First-principles data

* Mg2Zn3CdO6 (space group Cm): SevenNet-0 (machine-learned potential) cell volume per atom 13 Å^3/atom
* zirconium nitride bromide (space group Pmmn): PBE+D3(BJ) cell volume per atom 21 Å^3/atom [observed: volume = 21.37 Å³/atom (diffraction)]
* CoNiSi4 (space group C2/m): GGA-PBEsol cell volume per atom 13 Å^3/atom
* anti-CdI2-type dititanium oxide: r²SCAN cell volume per atom 12 Å^3/atom
* YScN2 (space group Pmmn): LDA cell volume per atom 12 Å^3/atom
* AuCuSn2 (space group P-3m1): PET-OMAD-S (machine-learned potential) cell volume per atom 20 Å^3/atom
* FeTeSe (space group Pmn21): GGA-PBEsol cell volume per atom 18 Å^3/atom
* Ca2ScVO6 (space group I4/m): PET-MAD-S 1.6+D3(BJ) (machine-learned potential) cell volume per atom 11 Å^3/atom
* CoFe (space group R-3m): MACE-MPA-0 (machine-learned potential) cell volume per atom 12 Å^3/atom [observed: CoFe (Pm-3m): volume = 11.66 Å³/atom (diffraction)]
* ZrTiGe2Si2 (space group C2): r²SCAN cell volume per atom 16 Å^3/atom
* Bi4Se3 (space group C2/m): PBE+D3(BJ) cell volume per atom 30 Å^3/atom [observed: Bi4Se3 (R-3m): volume = 30.08 Å³/atom (diffraction)]
* ordered In0.25Ga0.5Al0.25P (space group Cm): GGA-PBEsol cell volume per atom 21 Å^3/atom
* dinickel germanide (space group P63/mmc): PET-OMat-S (machine-learned potential) cell volume per atom 12 Å^3/atom
* cesium bismuth bromide (space group P-3m1): GGA-PBEsol cell volume per atom 38 Å^3/atom [observed: volume = 38.79 Å³/atom (diffraction)]
* ordered Hf0.5Ti0.5SSe (space group Cm): PBE+D3(BJ) cell volume per atom 21 Å^3/atom
* ordered Ga0.5Al0.5As0.25P0.75 (space group Fmm2): PET-MAD-S 1.6 (machine-learned potential) cell volume per atom 21 Å^3/atom
* SiGeO4 (space group P21): GGA-PBEsol cell volume per atom 16 Å^3/atom
* Al5InP3As3 (space group Cm): GFN1-xTB (tight binding) cell volume per atom 22 Å^3/atom
* ordered CdSe0.75S0.25 (space group P-43m): r²SCAN cell volume per atom 28 Å^3/atom
* NaBiZrTiO6 (space group Cm): GGA-PBE cell volume per atom 17 Å^3/atom
* ordered Pt3Si1.5Ge0.5 (space group C2/m): GGA-PBE cell volume per atom 16 Å^3/atom
* ZnAlCrS4 (space group Imma): PET-OMat-S (machine-learned potential) cell volume per atom 18 Å^3/atom
* Sr2InPO6 (space group Fm-3m): PET-OMat-S (machine-learned potential) cell volume per atom 12 Å^3/atom
* Ba4Se3S5 (space group P1): LDA cell volume per atom 29 Å^3/atom